Ga2Te2ClBr (space group P1) (Cm order) was studied in HSE06+D3(BJ), where its calculated bandgap equals 1.88 eV.
Within hybrid DFT (HSE06), ruthenium zirconium niobium nitride (RuZrNbN₂) (space group R3m) is found to have a calculated bandgap of 0.00 eV.
Na4HgP2 (space group R-3m) was studied in hybrid DFT (HSE06), where its calculated bandgap equals 1.64 eV.
urea (CH₄N₂O) (space group P4̄2₁m) (at 1 GPa) was studied in HISS, where its calculated bandgap equals 7.57 eV. In the lab, CH4N2O (P-421m) at ambient pressure shows an optical gap of 6.18 eV (optical data).